{"compound": "CdCl2-type CoCl2", "space_group": "R-3m", "method": "DFT (LDA)", "volume [Å³ per atom]": 18, "observed": "volume 21.09 Å³/atom (diffraction)"}
{"compound": "Ga4NP2As", "space_group": "Cm", "system": "-1.5% uniaxial deformation along [001]", "method": "HSE12", "calculated smallest direct gap [eV]": 0.819}
{"compound": "FeSi2", "space_group": "Fm-3m", "method": "PBEsol+DMFT", "largest lasting moment of a d shell in the paramagnet [μB]": 0.292, "largest instantaneous moment of a d shell [μB]": 1.601, "mass enhancement of the quasiparticles": 1.337}
{"compound": "Pd3In", "space_group": "Pm-3m", "system": "+1.6% uniaxial strain along [111]", "method": "HSE03", "density of states within about 0.2 eV of the Fermi level [states/eV per atom]": 0.514, "mean Fermi velocity [10⁵ m/s]": 5.379}
{"compound": "MnS2", "space_group": "P-3m1", "method": "rev-vdW-DF2", "density of states within about 0.2 eV of the Fermi level [states/eV per atom]": 0.505, "mean Fermi velocity [10⁵ m/s]": 2.501, "spin polarisation near the Fermi level [%]": -25.21, "largest spin moment on one atom [μB]": 2.736, "magnetocrystalline anisotropy (positive for an easy axis) [meV/atom]": -0.033, "magnetocrystalline anisotropy per volume (positive for an easy axis) [MJ/m³]": -0.310, "observed": "MnS2 (Pa-3): ordered moment 5 μB (for Mn, 4.2 K)"}
{"compound": "Fe2YGe2", "space_group": "I4/mmm", "system": "biaxial ε∥ = +0.75%, (001) plane", "method": "DFT-r2SCAN", "remark": "doubtful: it relaxed to a cell whose proportions differ from the given one's by over 8%", "density of states within about 0.2 eV of the Fermi level [states/eV per atom]": 0.363, "spin polarisation near the Fermi level [%]": -19.10, "largest spin moment on one atom [μB]": 2.747, "energy relative to the unstrained cell [meV/atom]": 1.123, "mean in-plane stress, positive in tension [GPa]": 1.539}
{"compound": "LiBGeO4", "space_group": "I-4", "system": "biaxial ε∥ = +0.5%, (110) plane", "method": "DFT-PBEsol", "energy relative to the unstrained cell [meV/atom]": 0.167, "mean in-plane stress, positive in tension [GPa]": 0.922}
{"compound": "Ta4Hf4TeSe3", "space_group": "I4mm", "method": "r²SCAN+rVV10+SOC", "volume [Å³ per atom]": 21}
{"compound": "C14H24N2NiO15P4", "space_group": "C2/c", "system": "at 2 GPa", "method": "DFT (LDA)", "largest spin moment on one atom [μB]": 1.518}
{"compound": "MoTiWS6", "space_group": "P3m1", "method": "r²SCAN+D3(BJ)", "energy of formation [eV per atom]": -1.1}
{"compound": "GaFeMnV", "space_group": "F-43m", "system": "+3.6% uniaxial deformation along [111]", "method": "PBEsol+DMFT", "largest lasting moment of a d shell in the paramagnet [μB]": 0.740, "largest instantaneous moment of a d shell [μB]": 2.070, "mass enhancement of the quasiparticles": 1.665}
{"compound": "V2Ta3Si4", "space_group": "P21/c", "method": "PET-OMat-S (machine-learned potential)", "lowest optical phonon at the zone centre (negative if imaginary) [cm⁻¹]": 92.31}
{"compound": "CO2", "space_group": "Cc", "method": "GW (G0W0@PBE)", "calculated band gap [eV]": 10.3}
{"compound": "NbS", "space_group": "P-6m2", "system": "biaxial ε∥ = +1.5%, (0001) plane", "method": "PBEsol+DMFT", "calculated band gap [eV]": 0.0}
{"compound": "HfS2", "space_group": "P63/mmc", "method": "HSE06+D3", "density [g/cm³]": 5.946, "mean distance to the nearest neighbour [Å]": 2.550, "lattice constant a [Å]": 3.511, "lattice constant c [Å]": 12.69, "shortest distance from Hf to another atom [Å]": 2.550, "observed": "HfS2 (P-3m1): density 6.03 g/cm³"}
{"compound": "Al7NiRh2Pt4", "space_group": "C2/m", "method": "DFT-HSE06", "density of states within about 0.4 eV of the Fermi level [states/eV per atom]": 0.315}